{"formula": "OsHCl6", "sg": "C2/m", "case": "at 2 GPa", "xc": "r2SCAN+rVV10", "average volume per atom [Å³ per atom]": 20.3}
{"formula": "Nb2HfC", "sg": "Cmmm", "xc": "DFT-PBEsol", "average volume per atom [Å³ per atom]": 15.7}
{"formula": "Ba3As2", "sg": "P-3m1", "xc": "DFT-r2SCAN", "average volume per atom [Å³ per atom]": 38.2}
{"formula": "RuAgYbSi2", "sg": "F222", "xc": "PET-OMat-S (machine-learned potential)", "average volume per atom [Å³ per atom]": 17.0}
{"formula": "Ru4WSc3", "sg": "P4/mmm", "xc": "optB86b-vdW", "average volume per atom [Å³ per atom]": 15.8}
{"formula": "SiGeO4", "sg": "Cc", "xc": "DFT (LDA)", "average volume per atom [Å³ per atom]": 14.2}
{"formula": "ReTaS2Se2", "sg": "P3m1", "xc": "optB88-vdW", "average volume per atom [Å³ per atom]": 20.5}
{"formula": "LaZn2Ca", "sg": "Fm-3m", "xc": "DFT-HSE06", "average volume per atom [Å³ per atom]": 26.2}
{"formula": "PbO2", "sg": "C2/m", "experiment": "PbO2 (P42/mnm): volume = 13.88 Å³/atom (diffraction)", "xc": "SevenNet-l3i5 (machine-learned potential)", "average volume per atom [Å³ per atom]": 15.2}
{"formula": "Sn2CaS3", "sg": "I4/mmm", "case": "ε_[100] = +1.5%, uniaxial", "xc": "DFT-PBEsol", "average volume per atom [Å³ per atom]": 23.6}
{"formula": "In3AlBa2O8", "sg": "P3", "xc": "MACE-MPA-0 (machine-learned potential)", "average volume per atom [Å³ per atom]": 18.8}
{"formula": "Y2SH4", "sg": "R-3m", "xc": "DFT-HSE06", "average volume per atom [Å³ per atom]": 11.8}